Calculated properties

Compound; Symmetry; System; Method; E_form [eV atom⁻¹]; observed
Sr₂CeO₄; Pbam; -; r2SCAN+U; -3.4; -
Hf₂NiAs; P2₁/m; -; r2SCAN meta-GGA; -0.9; -
AuInTe2; I-42d; -; r2SCAN+rVV10; -0.2; -
WRu₃; P-6m2; -; r2SCAN meta-GGA; 0.1; -
Sc₂RuAu; Fm-3m; -; r2SCAN meta-GGA; -0.7; -
double perovskite LiLa₂ReO₆; -; -; r2SCAN meta-GGA; -2.9; -
La₄Pd₃Pb₄; R3; -; r2SCAN meta-GGA; -0.6; -
Zn2Mn3O8; P63mc; -; r2SCAN+U; -1.8; -
La2PdGa; P21/m; no spin; r2SCAN meta-GGA; -0.7; -
LiCrSi2O6; C2/c; -; r2SCAN+U; -2.9; -
pyrite-type MnTe₂; Pa-3; -; r2SCAN meta-GGA; -0.4; formation enthalpy = -30 kcal/mol (298 K)
ordered ZnTe₀.₈S₀.₂; P3m1; -; r2SCAN+rVV10; -0.6; -
ordered GeSe₀.₅S₀.₅; R3m; -; rev-vdW-DF2; -0.3; -
BaSrF4; I41/amd; -; r2SCAN meta-GGA; -4.2; -
PtSnSi; R-3m; -; r2SCAN+rVV10; -0.4; -
CaMgPd; Pnma; -; r2SCAN+rVV10; -0.6; -
HfFeAl; Amm2; -; r2SCAN meta-GGA; -0.4; -
Mn₂CoRhAs₂; Pm; -; r2SCAN meta-GGA; -0.4; -
Cs₂AgAlF₆; Fm-3m; -; r2SCAN meta-GGA; -3.1; -
β-Ag₂Te; -; -; r2SCAN meta-GGA; -0.1; formation enthalpy = -37.3 kJ/mol
Sc₄IrGa₁₂; Im-3m; -; r2SCAN meta-GGA; -0.6; -
Tl2B2Se7; C2/c; -; HSE06+D3; -0.3; -
BaFe2O4; Cmc21; -; r2SCAN meta-GGA; -2.2; -
Ag₃TaSe₄; P-43m; -; r2SCAN+rVV10; -0.4; -